BiSn2Nb (space group P-1, no. 2) was studied in r2SCAN+rVV10, where its E_f equals -0.08 eV/atom.
Within r2SCAN+rVV10, MnP-type FeS is found to have a calculated VBM–CBM gap of 0.00 eV. Experimentally, FeS (hexagonal troilite, P-62c) has a band gap of 0.04 eV.
RbCe3HgO7 (space group C2/m) was studied in r2SCAN, where its density ρ equals 6.52 g/cm³ and its cohesive energy E_c equals 5.71 eV/atom.
BaLaO2 (space group R-3m) was studied in r2SCAN, where its density ρ equals 5.76 g/cm³, its formation energy with respect to competing phases equals 47 meV/atom, its cohesive energy E_c equals 5.87 eV/atom and its total density of states (TDOS) at E_F equals 0.16 per eV per atom.